Computed values

Fe (I4/mmm, no. 139); WC; volume 10.4 Å³/atom [experiment: Fe (Im-3m): volume 11.77 Å³/atom (300 K, diffraction)]
TiTa2NbO8 (Cmmm), at 4 GPa; DFT (PBE); volume 11.5 Å³/atom
ordered Sn<sub>0.5</sub>Si<sub>0.5</sub>O<sub>2</sub> (Cmmm, no. 65); PBE+D3(BJ); volume 10.2 Å³/atom
WTiO4 (Cmmm), at 6 GPa; DFT (PBEsol); volume 10.5 Å³/atom
V<sub>2</sub>O<sub>5</sub> (I4/mmm, no. 139), P = 16 GPa; DFT (PBE); volume 13.8 Å³/atom [experiment: V2O5 (Pmmn) at ambient pressure: volume 12.65 Å³/atom (diffraction)]
ordered Ga<sub>0.75</sub>Al<sub>0.25</sub>N (P-43m, no. 215), (001) in-plane biaxial strain of +1.6%; vdW-DF; volume 12.1 Å³/atom
CuIn<sub>4</sub>GaS<sub>8</sub> (F-43m, no. 216), (111) in-plane biaxial strain of -2%; PET-OMAD-S (machine-learned potential); volume 20.3 Å³/atom
MnFeCo<sub>3</sub>Ni<sub>3</sub> (Pmmm, no. 47); DFT (LDA); volume 10.1 Å³/atom
Ca4Co6O13 (Fmm2); PBE+U; volume 16.1 Å³/atom
SnGe<sub>3</sub>Si<sub>2</sub>N<sub>8</sub> (Pm, no. 6); DFT (PBEsol); volume 12.2 Å³/atom
InAl<sub>2</sub>BP<sub>4</sub> (P3m1, no. 156), +0.75% [0001] uniaxial strain; GFN1-xTB (tight binding); volume 20.3 Å³/atom
GeSi3O8 (Cmmm), +0.8% biaxial strain in the (001) plane; TPSS; volume 8.4 Å³/atom
TaV2MoCN3 (P3m1), +1.2% biaxial strain in the (0001) plane; DFT (PBE); volume 9.9 Å³/atom
TiNiAl<sub>2</sub> (Fm-3m, no. 225); DFT (PBE); volume 14.2 Å³/atom
Au<sub>2</sub>AgSn (P-6m2, no. 187), (0001) in-plane biaxial strain of -1%; PET-OMAD-S (machine-learned potential); volume 20.9 Å³/atom
Lu<sub>2</sub>InGaO<sub>6</sub> (P-6m2, no. 187); MACE-MPA-0 (machine-learned potential); volume 13.1 Å³/atom